Calculated properties

- titanium iridium oxide (TiIrO4) (Cmmm): r2SCAN meta-GGA net spin moment 0.00 μB/atom
- MgAl2S4 (P-3m1): HSE06+D3 average volume per atom 19.7 Å^3/atom; vs experiment: MgAl2S4 (Pnma): volume = 19.10 Å³/atom (diffraction)
- K8Tl3Zn2F15 (I4mm): r2SCAN meta-GGA average volume per atom 17.9 Å^3/atom
- HfCu6Zn2Ga4 intermetallic (Immm), (001) facet: r2SCAN meta-GGA (remark: on the HfCu2Ga2 side of (001), next to Cu and Hf) r2SCAN energy of NH3 fragments coadsorbed on neighboring sites -1.81 eV
- YGaS3 (Ama2): DD-r2SCANH with spin-orbit coupling calculated band-gap energy 3.45 eV
- scheelite-type TlTcO4: r2SCAN+rVV10 net spin moment 0.00 μB/atom
- ThNiCu2 (R-3m): r2SCAN meta-GGA average volume per atom 15.9 Å^3/atom
- silver indium oxide (Ag3In4O8) (R-3m): HSEsol net spin moment 0.07 μB/atom
- terbium nickel boride (TbNi4B) (P6/mmm): r2SCAN meta-GGA elongation of the crystal's equilibrium form 1, flatness of the crystal's equilibrium form 1.04, dominant facet family's share of the equilibrium crystal shape (ECS) area 33 %, weighted surface energy γ̄ (Wulff shape) 2.15 J m⁻², 5 nm particle formation energy -0.280 eV atom⁻¹, equilibrium crystal shape (ECS) sphericity Ψ 0.98
- Ru8PdPt intermetallic (R3m): r2SCAN meta-GGA mass density 13.35 g cm⁻³, ΔE vs. competing phases 17 meV/atom, cohesion energy 6.01 eV atom⁻¹, electronic density of states at the Fermi level N(EF) 0.95 per eV per atom
- bismuth titanium oxide (Bi4Ti3O12) (I-43d), neutral O-site vacancy (V_O): r2SCAN meta-GGA vacancy-induced change in total magnetic moment 0.00 μ_B
- ScMgNi4 intermetallic (F-43m): r2SCAN meta-GGA formation energy -0.38 eV atom⁻¹
- CaSn intermetallic (Cmcm), (010) facet: r2SCAN meta-GGA surface energy 0.44 J m⁻²
- potassium copper zirconium oxide (KCu3Zr2O6) (P63/mcm): HSE06 hybrid DFT calculated minimum vertical gap between the valence and conduction bands 3.44 eV, calculated fundamental gap including spin–orbit effects 3.43 eV
- ZrTa4S (P4/nmm): r2SCAN meta-GGA G 61 GPa, Young's modulus 156 GPa
- ZnSc3InGa4TiO15 (C2): r2SCAN meta-GGA bulk modulus B0 151 GPa